Simulation summary

Compound & Symmetry & System & lab value & Method & Remark & Result \\
\hline
YB6 & Pm-3m & +3% uniaxial strain along [111] & - & HSE06 & - & calculated electronic band gap 0.00 eV \\
Ta-Mo compound Ta$_4$Mo$_3$ & I4/mmm & under uniaxial strain of +2% in the [100] direction & - & WC & - & reflectance (589 nm) 56.32 %; index of refraction n for 589 nm light 3.510; extinction coefficient κ (λ = 589 nm) 3.436; index of refraction n for 193 nm light 0.989; extinction coefficient κ (λ = 193 nm) 2.976 \\
RbSeO$_2$F & P2$_1$/m & +0.8% isotropic strain within the (001) plane & - & r²SCAN & - & directionally averaged hole effective mass (harmonic mean) 4.046 mₑ; ΔE vs. the undeformed cell 0.148 meV/atom; average in-plane stress (tensile positive) 0.395 GPa \\
InAl$_3$SbAs$_3$ & P3m1 & - & - & r²SCAN & - & directionally averaged hole effective mass (harmonic mean) 0.249 mₑ; modulus of rigidity (Hill average) 35.51 GPa; isotropic Young's modulus in the Voigt–Reuss–Hill (VRH) scheme 90.07 GPa; elastic stiffness c11 115.9 GPa; elastic stiffness c12 43.25 GPa \\
CoB & I41/amd & +1% biaxial strain in the (001) plane & - & r²SCAN & - & (001) out-of-plane strain -0.746 % \\
cesium manganese fluoride (Cs$_2$MnF$_4$) & I4/mmm & - & - & HSE06 & not the ground state & bulk modulus 32 GPa \\
Mo-Ni-Bi compound MoNi$_9$Bi$_2$ & P4/mmm & - & - & r²SCAN & - & volume 13.1 Å^3/atom \\
ScMnGe & I4/mmm & - & - & GGA-PBEsol & - & net magnetic moment μ 0.53 Bohr magnetons per atom \\
4H-NbSe$_2$ & - & - & - & r2SCAN+D3(BJ) & - & density of states within about 0.4 eV of the Fermi energy 0.709 states/eV per atom \\
SiNH6F & R3m & - & - & HSE06+BSE & - & E$_B$ of the lowest-lying direct exciton 1.211 eV; photon energy of the first optically allowed exciton resonance 5.673 eV; BSE refractive index at 589 nm 1.618 \\
InGaNAs & Cm & - & - & GGA-PBEsol & - & density of states within about 0.2 eV of the Fermi energy 0.091 states/eV per atom \\
PdCo3SiGe3 & Cm & -0.8% biaxial strain in the (100) plane & - & HISS & - & calculated electronic band gap 0.00 eV \\
La2ScLuO6 & Pm & - & - & MACE-MPA-0 (machine-learned potential) & - & modulus of rigidity (Hill average) 40.14 GPa; isotropic Young's modulus in the Voigt–Reuss–Hill (VRH) scheme 104.1 GPa; VRH Poisson's ratio 0.296; longitudinal wave velocity of the polycrystalline aggregate 4.826 km s⁻¹; polycrystalline shear wave velocity 2.596 km s⁻¹; θ$_D$^el 338.6 K \\
cobalt nickel silicide (CoNi$_5$Si$_3$) & I-4m2 & constrained to the CoPt$_5$Si$_3$ lattice & - & rev-vdW-DF2 & - & density of states within about 0.2 eV of the Fermi energy 0.612 states/eV per atom \\
vanadium tungsten molybdenum selenide (VWMoSe$_6$) & P3m1 & - & - & r2SCAN+rVV10 & - & net magnetic moment μ 0.11 Bohr magnetons per atom \\
cadmium beryllium zinc sulfide (CdBe$_2$ZnS$_4$) & P3m1 & - & - & GGA-PBEsol & - & volume 17.9 Å^3/atom \\
CO2 & P42/mnm & at 1.5 GPa & CO2 (alpha-CO2 (cubic), Pa-3): highest zone-centre phonon 2344 cm⁻¹ (film, 65 K, infrared transmission spectroscopy) & HSE06+D3 & without LO-TO splitting & highest-frequency Γ mode without LO–TO splitting 2435 cm^-1 \\
Fe-Pt-Co-Pd compound Fe$_8$Pt$_6$CoPd & P-1 & at 20 GPa & - & GGA-PBEsol & - & net magnetic moment μ 1.56 Bohr magnetons per atom \\
scandium iron carbide (ScFeC$_2$) & Amm2 & -0.8% isotropic strain within the (001) plane & - & r2SCAN+SOC & - & density of states within about 0.2 eV of the Fermi energy 0.434 states/eV per atom; highest spin moment of any atom 1.548 μ_B; largest orbital moment magnitude on any atom 0.033 μ_B \\
Ga$_3$AlAsBi$_3$ & Pmm2 & - & - & r²SCAN & - & D$_{calc}$ 6.590 g/cm^3; ⟨d$_{NN}$⟩ 2.655 Å; lattice parameter along the a axis 4.362 Å; b 4.377 Å; lattice parameter c 12.38 Å; average As-site bond length (4 nearest neighbors) 2.553 Å \\
Ti-In compound Ti$_5$In$_2$ & C2/m & - & - & rMS-RPBEl & doubtful: it includes the strain energy of another functional's geometry & formation energy per atom -0.17 eV atom⁻¹ \\
rubidium silver hydride (Rb$_3$AgH$_4$) & Imm2 & - & - & HSE06 & - & conduction-band effective mass 0.78 mₑ \\
hexagonal La2O3 & P-3m1 & -2% biaxial strain in the (11-20) plane & La2O3 (C-form, Ia-3): optical gap 5.6 eV (film, onset of strong absorption, UV absorption edge) & PBE0@PBE & - & calculated E$_g$ (direct) 6.525 eV \\
CaSc2Zn6 & P6/mmm & - & - & r²SCAN & - & density of states within about 0.2 eV of the Fermi energy 0.493 states/eV per atom \\
potassium magnesium bismuth iodide (KMgBiI$_6$) & P312 & - & - & HSE06 & - & calculated electronic band gap 3.60 eV \\
Ni-Cu-In compound Ni$_7$CuIn$_4$ & P-6m2 & - & - & MACE-MPA-0 (machine-learned potential) & - & volume 14.3 Å^3/atom \\
scandium uranium cobalt germanide (Sc$_3$UCo$_6$Ge$_2$) & P3m1 & +3% isotropic strain within the (0001) plane & - & PET-OMat-S (machine-learned potential) & - & ΔE vs. the undeformed cell 18.30 meV/atom; average in-plane stress (tensile positive) 6.578 GPa \\
titanium tantalum tin sulfide (TiTa$_2$SnS$_8$) & P2/m & - & - & r2SCAN+D3(BJ) & - & average Sn-site bond length (6 nearest neighbors) 2.552 Å \\
C$_2$HgN$_2$ & I-42d & at 4 GPa & - & MN12-SX & - & calculated E$_g$ (direct) 6.150 eV \\
manganese mercury selenide (MnHg$_3$Se$_4$) & P-43m & - & - & GGA-PBEsol & - & net magnetic moment μ 0.62 Bohr magnetons per atom \\
cadmium telluride (CdTe) & - & - & C44 19.94 GPa (zincblende, 298 K), Poisson's ratio 0.4, longitudinal speed of sound 3.4 km/s (zincblende, 300 K), transverse speed of sound 1.7 km/s (zincblende, 300 K), Debye temperature 158 K (from elastic constants, from measured elastic constants) & r²SCAN & - & elastic stiffness c44 20.05 GPa; VRH Poisson's ratio 0.344; longitudinal wave velocity of the polycrystalline aggregate 3.246 km s⁻¹; polycrystalline shear wave velocity 1.583 km s⁻¹; θ$_D$^el 161.4 K \\
MgLu$_2$SiO$_6$ & R-3 & - & - & HSE06 & - & calculated E$_g$ (direct) 6.957 eV \\